At the LDA level, PbTiO3 [Pm-3m] shows a V/N of 12 Å³/atom. In experiments on PbTiO3 (P4mm), the volume is 12.68 Å³/atom (298 K, diffraction).

At the r2SCAN level, Sc3IrC4 [C2/m] shows a V/N of 12 Å³/atom. When it is measured, the volume is 11.57 Å³/atom (diffraction).

At the PBE level, lithium europium telluride (Li4EuTe3) [R-3m] shows a V/N of 26 Å³/atom.

According to r2SCAN, nickel hydride (NiH) [Pm-3m] has a V/N of 7 Å³/atom.

At the r2SCAN level, BaZn2(PO4)2 [R-3] shows a V/N of 12 Å³/atom. As measured, BaZn2(PO4)2 (P21/c) has a volume of 14.78 Å³/atom (diffraction).

According to r2SCAN+rVV10, Ca2PI [R-3m] has a V/N of 29 Å³/atom. As measured, it has a volume of 29.75 Å³/atom (diffraction).

According to r2SCAN, potassium chloride (KCl7) [P2_1/m] has a V/N of 30 Å³/atom.

According to PBE, vanadium oxide (VO2) [Pa-3] has a V/N of 9 Å³/atom. In experiments on VO2 (P21/c), the volume is 9.79 Å³/atom (diffraction).

According to PBE, strontium iron hydride (SrFeH8) [P4_2/nmc] has a V/N of 8 Å³/atom.

According to HSE06, CaSO4 [I-4] has a V/N of 24 Å³/atom. Measurements on CaSO4 (Cmcm) find a volume of 12.73 Å³/atom (diffraction).

According to r2SCAN, titanium technetium oxide (TiTc2O6) [P-31m] has a V/N of 10 Å³/atom.

At the r2SCAN+rVV10 level, Cs2PdF6 [P-3m1] shows a V/N of 18 Å³/atom. Experimentally, Cs2PdF6 (Fm-3m) has a volume of 20.25 Å³/atom (diffraction).